- TiNiGe2 in P4/nmm: MACE-MPA-0 (machine-learned potential) bulk modulus B 121 GPa
- CrSeI in P21/m, sheet, 1L: HSE12s calculated band gap 1.6 eV
- La2Pd3AuSb4 in C222, As_Sb defect (site 2 of 3), substitution level 1/12: r2SCAN DOS near EF (about ±0.4 eV) 0.358 states/eV per atom
- CeRuSiH in P4/nmm: PBEsol DOS near EF (about ±0.2 eV) 1.253 states/eV per atom, spin polarization near the Fermi level 35.29 %, largest atomic spin magnetic moment 0.333 μB [lab value: ordered moment 1.68 μB (for Ce, 1.5 K, neutron powder diffraction)]
- zinc blende GaN in F-43m: HSE06 calculated band gap 3.0 eV [lab value: band gap 3.3 eV (zincblende, 0 K)]
- BaW2O6 in C2/m, K_Ba defect, substitution level 1/4: HSE06 (remark: doubtful: it includes the strain energy of another functional's geometry) energy of substitution 3.8 eV
- BiSb3SeTe5 in Cm, sheet, 2 monolayers: r2SCAN+D3(BJ) electron effective mass m* 0.12 m₀
- Li2MgNi3H9 in P-3m1: LAK DOS near EF (about ±0.4 eV) 0.136 states/eV per atom
- BaCa2LaAg4 in R-3m, Sr_Ba defect, substitution level 1/4: PBEsol energy of substitution -0.1 eV
- Ni7PtAl4 in Pm: r2SCAN polycrystalline shear wave velocity 2.846 km s⁻¹, θD from the mean sound velocity 419.3 K
- Zr3CoGe2 in Pnma, (001) surface, 5.2-Å-thick slab: r2SCAN calculated band gap 0.0 eV
- Ca2MgPAs in Cmc21, (110) surface, 12.2-Å-thick slab: r2SCAN electron affinity (EA) 2.0 eV
- Al5As3Sb2 in Imm2, (100) surface, 8.3-Å-thick slab: HSE06 electron affinity (EA) 4.0 eV
- SrMgZnSb2O8 in P3: r2SCAN average volume per atom 17 A^3/atom
- Ba3CaFe2O9 in P-3m1, Cu substituting for Fe, 1 in 6: r2SCAN a-axis lattice constant 5.682 Å, unit-cell parameter c 7.056 Å, mean distance between the dopant and its 6 nearest neighbours 1.934 Å, relative change in mean atomic volume 0.243 %
- SrCaNiZn in R3m: PBEsol DOS near EF (about ±0.4 eV) 0.682 states/eV per atom